Calculated properties

| compound | space group | system | lab value | method | volume per atom [Å³ per atom] |
|---|---|---|---|---|---|
| VFe$_{4}$AlSi$_{2}$ | R3m | -1.6% uniaxial strain along [0001] | - | r2SCAN | 11 |
| Ga4BN2As3 | R3m | - | - | PET-OMAD-S (machine-learned potential) | 17 |
| ilmenite-type cadmium titanate | - | at 6 GPa | CdTiO3 (R-3) at ambient pressure: volume 11.85 Å³/atom (diffraction) | r2SCAN | 12 |
| COS (carbonyl sulfide) | R3m | +2% biaxial strain in the (10-10) plane | - | LDA | 18 |